First-principles data

## Mg₂BaPAs in P3m1
evGW0@r2SCAN results
calculated smallest direct gap: 2.694 eV

## In₂CuAgSe₄ in I4̄2m
HSE06 results
calculated smallest direct gap: 0.608 eV
hole mass (harmonic mean over directions): 0.200 m_e
experimental value: In2CuAgSe4 (alloy, I-42d): band gap = 1.09 eV (film, 300 K, optical transmission)